DFT results

[r2SCAN] Li5AgCl6 (P-3m1), -4.5% uniaxial strain along [1-100]: computed energy gap = 3.94 eV
[AM05] LiSi (Immm): volume per atom = 18.6 Å³ per atom [observed: LiSi (I41/a): volume = 15.70 Å³/atom (293 K, diffraction)]
[HSE03] Ti3WO8 (P1): highest spin magnetic moment among all atomic sites = 0.583 Bohr magnetons
[WC] SbAl (I4₁/amd), lattice fixed to that of TiAl: N(E) within ~0.2 eV of EF = 0.415 states/eV per atom, average electron speed at the Fermi level = 12.28 10⁵ m/s
[r2SCAN] silicon(IV) selenide (SiSe₂) (P4₂/mnm): N(E) within ~0.2 eV of EF = 0.049 states/eV per atom
[vdW-DF-C09] TaSTe (P6̄m2): N(E) within ~0.2 eV of EF = 1.155 states/eV per atom
[PBEsol] Sc₂InAlN₄ (P4/mmm), -1.5% [001] uniaxial strain, lateral dimensions fixed: average nearest-neighbor distance ⟨dNN⟩ = 2.088 angstrom, minimum first-shell coordination distance d_min of In = 2.223 angstrom, longest In–X distance (X = first-shell neighbor) = 2.376 angstrom
[LDA (VWN)] Ag₂ClI (P3m1): direction-averaged hole mass mh (harmonic mean) = 0.425 m_e
[SCAN] EuSrSeTe (R3m), uniaxial [0001] strain of -4.5%: average electron speed at the Fermi level = 1.350 10⁵ m/s, highest spin magnetic moment among all atomic sites = 6.654 Bohr magnetons
[LDA] K₃AgCr₂O₈ (P3̄m1), lattice fixed to that of K₃NaCr₂O₈: computed minimum vertical band gap = 2.143 eV
[SevenNet-0 (machine-learned potential)] Ag₂NiSn (Pm): shear modulus (VRH average) = 10.17 GPa, Young's modulus E in the Hill approximation = 29.23 GPa, Poisson's ratio (Hill) = 0.437, isotropic aggregate VP = 3.118 km s⁻¹, transverse acoustic velocity vT in polycrystalline form = 1.045 km s⁻¹, θD^el = 136.3 K
[PBEsol] zincblende nickel mononitride: N(E) within ~0.2 eV of EF = 0.884 states/eV per atom, average electron speed at the Fermi level = 4.951 10⁵ m/s, shear modulus (VRH average) = 29.79 GPa, Young's modulus E in the Hill approximation = 85.80 GPa, C11 = 256.9 GPa, C12 = 229.2 GPa
[SevenNet-l3i5 (machine-learned potential)] TaO2F (P4/mmm): volume per atom = 15.5 Å³ per atom
[GFN1-xTB (tight binding)] SiGe (P3m1): volume per atom = 23.1 Å³ per atom
[LDA] InGaSbAs (Cm): volume per atom = 27.8 Å³ per atom
[PBE+D3(BJ)] Nb₂Se₃Te (P3m1) (remark: doubtful): N(E) within ~0.4 eV of EF = 0.772 states/eV per atom
[PBE+D3(BJ)] W₃MoSe₆Te₂ (Pmm2), uniaxial [001] strain of +2%: volume per atom = 21.3 Å³ per atom
[HSEsol] MoWS₄, ultrathin sheet, in-plane uniaxial ε = +1.5%, ⊥ shortest lattice translation: computed energy gap = 2.17 eV
[rSCAN] TiSi₃C₄ (P3m1): computed minimum vertical band gap = 1.329 eV
[PBE0@PBE] Al₆P₅As (P4̄m2), at 2 GPa: computed minimum vertical band gap = 2.802 eV
[rigid-ion Morse (force field)] LiNbO3-type magnesium metasilicate (remark: without LO-TO splitting): highest-frequency Γ mode without LO–TO splitting = 950 1/cm [observed: MgSiO3 (R-3): highest zone-centre phonon = 802 cm⁻¹ (powder, 293 K, Raman spectroscopy)]
[PET-OMat-S (machine-learned potential)] CoZnO₂ (P3m1) (remark: not the ground state; without LO-TO splitting): highest-frequency Γ mode without LO–TO splitting = 517 1/cm
[PBEsol] CsRbPtCl6 (F-43m), at 4 GPa: conduction-band effective mass = 0.54 m_e
[PET-OMat-S (machine-learned potential)] ZrTi₄N₅ (R3̄m): softest optical mode frequency at q = 0 (negative if unstable) = 117.0 1/cm